DFT results

Formula, Symmetry, Case, Method, Remark, Result, experimental value
FeAl, "Pm-3m, No. 221", "under uniaxial strain of +2% in the [110] direction, other dimensions fixed", HSE, "doubtful: the cells may be in different spin or electronic states, so their differences needn't come from the stated change", DOS near E_F (about ±0.2 eV) 0.318 states/eV per atom; spin polarization near the Fermi level -43.52 %; largest atomic spin magnetic moment 2.577 μB, unstrained FeAl (Pm-3m): ordered moment = 0 μB (for Fe)
B19 TiPd, Pmma, -3.6% uniaxial strain along [100], LDA (VWN), -, DOS near E_F (about ±0.2 eV) 1.217 states/eV per atom; Fermi velocity averaged over the Fermi surface 2.752 10⁵ m/s, -
Ga3In2, "R-3m, No. 166", -, GGA-PBEsol, -, DOS near E_F (about ±0.2 eV) 0.391 states/eV per atom; C11 63.98 GPa; C12 46.18 GPa; C13 43.44 GPa; C33 41.88 GPa; C44 14.38 GPa, -
ScNi2Zn, P4/mmm, on the lattice of TiNi2Zn, HSE, -, DOS near E_F (about ±0.2 eV) 0.346 states/eV per atom; Fermi velocity averaged over the Fermi surface 5.777 10⁵ m/s; VRH shear modulus G 52.44 GPa; Young's modulus (Voigt–Reuss–Hill average) 143.4 GPa; C11 208.3 GPa; C12 166.2 GPa, -
LuRh2Ni, "P4/mmm, No. 123", -, GGA-PBEsol, -, DOS near E_F (about ±0.2 eV) 1.226 states/eV per atom; Fermi velocity averaged over the Fermi surface 3.061 10⁵ m/s, -
NbS, "P-6m2, No. 187", -, DFT-LDA, -, DOS near E_F (about ±0.2 eV) 0.618 states/eV per atom; Fermi velocity averaged over the Fermi surface 5.585 10⁵ m/s, -
Ba3Ga4Ge2, "C2/m, No. 12", (001) plane strained biaxially by +1.5%, r²SCAN, -, DOS near E_F (about ±0.2 eV) 0.384 states/eV per atom; energy relative to the unstrained structure 3.616 meV per atom; mean in-plane stress (negative in compression) 1.438 GPa, -
Sc5Sb4S, "Immm, No. 71", -2.4% axial strain in the [010] direction, MS-B86bl, -, DOS near E_F (about ±0.2 eV) 0.253 states/eV per atom, -
Ti2Fe, I4/mmm, -, SCAN, -, DOS near E_F (about ±0.2 eV) 1.085 states/eV per atom; Fermi velocity averaged over the Fermi surface 2.619 10⁵ m/s, -
NbPd2Al, P4/mmm, -, HSE, -, DOS near E_F (about ±0.2 eV) 0.430 states/eV per atom; Fermi velocity averaged over the Fermi surface 7.276 10⁵ m/s, -
AgCuCl6, "R-3, No. 148", -, MS2, -, DOS near E_F (about ±0.2 eV) 0.608 states/eV per atom, -
Ni3Ga, "I4/mmm, No. 139", -, r²SCAN+rVV10, "doubtful: the average over energy may be far from the value at the Fermi level itself, and can even change the other way", DOS near E_F (about ±0.2 eV) 1.310 states/eV per atom, -
La2Au3Al4Ge, "P-4m2, No. 115", "under uniaxial strain of -3% in the [100] direction, other dimensions fixed", HSE, -, DOS near E_F (about ±0.2 eV) 0.297 states/eV per atom; energy relative to the unstrained structure 9.055 meV per atom; tension-positive uniaxial stress -4.960 GPa, -
AgZn5, "Cmmm, No. 65", "under uniaxial strain of -2.25% in the [010] direction, other dimensions fixed", vdW-DF-cx, -, DOS near E_F (about ±0.2 eV) 0.290 states/eV per atom, -
WV4C5, P3m1, -, GGA-PBEsol, -, DOS near E_F (about ±0.2 eV) 0.621 states/eV per atom, -
CoPd4Ni2Cu, "P4mm, No. 99", "(001)-plane biaxial strain: +2%, cell clamped out of plane", r²SCAN, -, DOS near E_F (about ±0.2 eV) 1.000 states/eV per atom; spin polarization near the Fermi level -69.11 %; largest atomic spin magnetic moment 2.249 μB; energy relative to the unstrained structure 12.00 meV per atom; mean in-plane stress (negative in compression) 6.835 GPa, -